Task: estimate the r²SCAN+rVV10 result for GaSbS (space group Cmc2_1, no. 36).
Answer: optical absorption per unit volume of a small spherical particle in water between 400 and 700 nm 34 μm²/μm³ and optical absorption per unit volume of a small spherical particle in water between 700 and 1350 nm 3.2 μm²/μm³

Task: estimate the r²SCAN+U+rVV10 shifted to the HSE06 gap result for Na2TlCrBr6 (space group R3, no. 146).
Answer: no(589 nm) 2.13 and refractive index along the c axis at 589 nm 2.15

Q: What does r²SCAN give for LiCa2ReN4 (space group P2_1/m, no. 11)?
A: The ratio of bulk modulus to shear modulus is 2.78, the vl is 5.25 km/s, the transverse speed of sound is 2.59 km/s, the Debye velocity is 2.91 km/s, the characteristic Debye temperature Θ is 366 K and the κL,min is 1.0 W/(m·K).

Q: What does r²SCAN+rVV10 give for Tl2AuBr4 (space group P4/mmm, no. 123)?
A: The magnitude of the Au spin magnetic moment with spin-orbit coupling is 0.32 μB.

Task: estimate the r²SCAN result for Mg5AgAu2 (space group Pbam, no. 55).
Answer: density of states at the Fermi energy 0.29 per eV per atom

Q: What does r²SCAN shifted to the HSE06 gap give for NaAg5Cl6 (space group C2/m, no. 12)?
A: The zero-frequency electronic refractive index is 1.98, the optical permittivity ε_opt is 3.92, the real refractive index (589 nm) is 2.03, the static electronic birefringence is 0.001, the birefringence (λ = 589 nm) is 0.002 and the Vd is 27.

Task: estimate the r²SCAN result for Ni7Pt3 (space group Pmm2).
Answer: average QTAIM atomic volume of Ni 10.6 Å³ and average QTAIM atomic volume of Pt 16.0 Å³

Experiment gives Pd3Cu3B (Fd-3m) a volume of 12.33 Å³/atom (293 K, diffraction).
Q: What does r²SCAN give for Pd3Cu3B (space group Fd-3m, no. 227)?
A: The cell volume per atom is 12.3 Å³ per atom.